Computed values

crystal  symmetry  case  theory  remark  cell volume per atom [Å3/atom]  measured
La3Cu3Sb4  I-43d  -  PBEsol  -  23  -
2Ha-TaSe₂  -  -2.4% [11̄00] uniaxial strain  rVV10  -  23  unstrained TaSe2 (P63/mmc): volume = 21.58 Å³/atom (diffraction)
SnSe₂  R3̄m  +1% [112̄0] uniaxial strain  rev-vdW-DF2  -  27  unstrained SnSe2 (P-3m1): volume = 25.74 Å³/atom (diffraction)
Pd2AgCu2In  P-6m2  at 8 GPa  PET-OMat-S (machine-learned potential)  -  15  -
Al₂Bi₃Lu₃N  Fmm2  -  HISS  doubtful: it relaxed to a cell whose proportions differ from the given one's by over 8%  27  -
L12 InSc₃  -  -  MACE-MPA-0 (machine-learned potential)  -  23  InSc3 (P63/mmc): volume = 23.13 Å³/atom (diffraction)
Sr4Sn3O10  I4/mmm  -  rigid-ion Morse (force field)  -  14  -
ZnCdNa₂F₆  Fm3̄m  -  r²SCAN  -  15  -
PtCo₂Fe₅  R3m  (0001) in-plane biaxial strain of +4.5%  EAM (force field)  -  12  -
CuCaAsF  P4/nmm  -  PET-MAD-S 1.6 (machine-learned potential)  -  16  -
TiSHI  R3m  -  SevenNet-l3i5+D3(BJ) (machine-learned potential)  -  17  -
PdRhO₂ delafossite  -  -1.6% [0001] uniaxial strain  SOGGA  -  12  -
FeAgS₂  I4̄  -  PBEsol  -  19  FeAgS2 (I-42d): volume = 20.62 Å³/atom (diffraction)
Sb₈S₉  R3̄m  -1.6% [11̄00] uniaxial strain  r²SCAN+D3(BJ)  -  25  -
PdCu₃Ca₂Ge₂P₂  C2  -  PBEsol  -  16  -
C₂₈H₁₈N₂O₂  P2₁/c  P = 1.5 GPa  MACE-MPA-0+D3(BJ) (machine-learned potential)  -  9  C28H18N2O2 (P21/c) at ambient pressure: volume = 9.75 Å³/atom (296 K, diffraction)